According to rigid-ion Morse (force field), orthorhombic TiSi2O6 (No. 21) (-1.5% biaxial strain parallel to (001)) has an average volume per atom of 15.3 Å^3/atom.
According to SevenNet-0 (machine-learned potential), monoclinic Cs2O6IBr (No. 8) (-3% biaxial strain parallel to (001)) has an average volume per atom of 21.2 Å^3/atom.
According to PET-OMat-S (machine-learned potential), tetragonal SnSiC2 (No. 115) has an average volume per atom of 13.2 Å^3/atom.
At the DFT-LDA level, tetragonal CZTSe (No. 99) (remark: doubtful: it relaxed to a cell whose proportions differ from the given one's by over 8%) shows an average volume per atom of 20.7 Å^3/atom. As measured, Cu2ZnSnSe4 (I-42m) has a volume of 22.93 Å³/atom (diffraction).
At the GGA-PBEsol level, monoclinic Ge5C7 (No. 8) (6 GPa) shows an average volume per atom of 11.5 Å^3/atom.
At the SevenNet-l3i5 (machine-learned potential) level, orthorhombic VMoSe4 (No. 65) (remark: doubtful: it relaxed to a cell whose proportions differ from the given one's by over 8%) shows an average volume per atom of 21.6 Å^3/atom.
According to r²SCAN, hexagonal Sn4Fe7 (No. 187) has an average volume per atom of 15.7 Å^3/atom.
At the r²SCAN+D3(BJ) level, tetragonal Al2GaInN4 (No. 111) shows an average volume per atom of 11.8 Å^3/atom.
According to MACE-MPA-0 (machine-learned potential), rhombohedral WTaC2 (No. 166) (+1.2% uniaxial strain parallel to [1-100]) has an average volume per atom of 10.8 Å^3/atom.
At the r²SCAN level, orthorhombic Sr2OCl2 (No. 65) shows an average volume per atom of 24.1 Å^3/atom.
At the PET-MAD-S 1.6 (machine-learned potential) level, β-silicon nitride (No. 176) (-0.5% biaxial strain parallel to (10-10)) shows an average volume per atom of 10.3 Å^3/atom. Experimentally, unstrained Si3N4 (P63/m) has a volume of 10.39 Å³/atom (150 K, diffraction).
At the DFT-LDA level, monoclinic WSnS4 (No. 10) (3 GPa) shows an average volume per atom of 18.6 Å^3/atom.
According to CHGNet 0.3.0 (machine-learned potential), hexagonal hafnium nitride (No. 194) has an average volume per atom of 12.0 Å^3/atom. In experiments on HfN (Fm-3m), the volume is 11.53 Å³/atom (diffraction).
At the GGA-PBEsol level, rhombohedral Zn17Y2 (No. 166) (-1.2% uniaxial strain parallel to [0001]) shows an average volume per atom of 15.1 Å^3/atom. As measured, unstrained Zn17Y2 (R-3m) has a volume of 16.07 Å³/atom (diffraction).
According to LAK, 4H-Si (P63/mmc) has an average volume per atom of 20.4 Å^3/atom. Experiment gives Si (Fd-3m) a volume of 20.02 Å³/atom (diffraction).
At the rev-vdW-DF2 level, hexagonal AlIn2B3As6 (No. 174) shows an average volume per atom of 23.0 Å^3/atom.